Simulation summary

dipotassium selenide (K2Se) (Fdd2, #43) | PET-OMat-S (machine-learned potential) | cell volume per atom: 37.3 Å3/atom; vs observed: K2Se (Fm-3m): volume = 37.69 Å³/atom (diffraction)
W-Ru-Ni compound WRuNi2 (P4/mmm, #123) | GGA-PBEsol | cell volume per atom: 12.4 Å3/atom
V-Pd-Cd compound VPd2Cd (Cmmm, #65) | SevenNet-0 (machine-learned potential) | cell volume per atom: 15.9 Å3/atom
CuIrSiS4 (Imma) | GGA-PBEsol | cell volume per atom: 16.3 Å3/atom
Pt-Ti-Cu-Al compound PtTiCuAl (P4_2/mmc, #131) | optB88-vdW | cell volume per atom: 14.4 Å3/atom
BaMgAu2Sn (I-4m2) | HISS | cell volume per atom: 25.6 Å3/atom
C7Si (R3m) | r2SCANh+SOC | cell volume per atom: 6.8 Å3/atom
ZrPtSSe3 (P3m1), +1.5% biaxial strain in the (0001) plane | HSE06+D3(BJ) | cell volume per atom: 21.7 Å3/atom
Ca-Cu-Sn compound Ca2Cu2Sn (Cmmm, #65) | DFT-LDA (remark: doubtful: it relaxed to a cell whose proportions differ from the given one's by over 8%) | cell volume per atom: 21.0 Å3/atom
Rb2InBiI6 (R3) | GGA-PBEsol | cell volume per atom: 46.5 Å3/atom
rubidium potassium lithium telluride (RbKLi2Te2) (P4mm, #99) | GGA-PBEsol | cell volume per atom: 30.2 Å3/atom
cadmium zinc sulfide (CdZn2S3) (I-4m2, #119) | GGA-PBEsol | cell volume per atom: 21.0 Å3/atom
ordered Hf0.75Ti0.25P (P3m1, #156) | HSE06 hybrid DFT | cell volume per atom: 17.2 Å3/atom
Hg4MgS4Se (R3m, #160) | GGA-PBEsol | cell volume per atom: 25.5 Å3/atom
Mo-Pt compound MoPt2 (I4/mmm, #139) | r2SCAN meta-GGA | cell volume per atom: 15.5 Å3/atom; vs observed: MoPt2 (Immm): volume = 15.06 Å³/atom (diffraction)
tantalum palladium germanide (TaPdGe) (P-6m2, #187) | r2SCAN meta-GGA | cell volume per atom: 15.7 Å3/atom
strontium gold antimonide (SrAuSb) (P-6m2, #187), +0.8% [11-20] uniaxial strain | GGA-PBEsol | cell volume per atom: 27.4 Å3/atom; vs observed: unstrained SrAuSb (P63/mmc): volume = 27.40 Å³/atom (diffraction)
Pt-Li-Zn compound PtLiZn (I4mm, #107) | PET-OMat-S (machine-learned potential) | cell volume per atom: 13.9 Å3/atom
Nb-Cr-Ru compound Nb3CrRu4 (Im-3m, #229) | r2SCAN meta-GGA | cell volume per atom: 15.3 Å3/atom
Hf5ZrO6 (P-6) | r2SCAN meta-GGA | cell volume per atom: 12.5 Å3/atom
Ba4PI4Br (C2/m), +0.8% biaxial strain in the (100) plane | r2SCAN meta-GGA | cell volume per atom: 47.2 Å3/atom
potassium lithium telluride (KLiTe) (P6_3/mmc, #194) | DFT-LDA | cell volume per atom: 28.4 Å3/atom; vs observed: KLiTe (P4/nmm): volume = 30.12 Å³/atom (diffraction)
Sb2TlO4F (C2/m, #12) | GGA-PBEsol | cell volume per atom: 14.1 Å3/atom
silver indium tin oxide (AgInSnO4) (I-4, #82) | r2SCAN meta-GGA | cell volume per atom: 18.2 Å3/atom
lithium strontium rhodium fluoride (LiSrRhF6) (P312, #149) | PET-MAD-S 1.6 (machine-learned potential) | cell volume per atom: 13.8 Å3/atom
In-Sc-Ag compound InSc3Ag2 (P4/mmm, #123) | HISS | cell volume per atom: 21.0 Å3/atom
Hf2TaN3 (C2/m) | AM05 | cell volume per atom: 11.1 Å3/atom
Ta-Ru compound Ta2Ru (I4/mmm, #139) | PET-OMAD-S (machine-learned potential) | cell volume per atom: 16.2 Å3/atom
kesterite Cu2CdGeS4 (I-4) | rev-vdW-DF2 | cell volume per atom: 20.5 Å3/atom; vs observed: Cu2CdGeS4 (Pmn21): volume = 19.85 Å³/atom (diffraction)
W-Nb-Mo compound WNbMo6 (Amm2, #38) | GGA-PBEsol | cell volume per atom: 15.6 Å3/atom
B2NP (P-4m2, #115), -1% [001] uniaxial strain | PET-OMat-S (machine-learned potential) | cell volume per atom: 8.7 Å3/atom
GaAlNAs (P-4m2) | GGA-PBEsol | cell volume per atom: 16.0 Å3/atom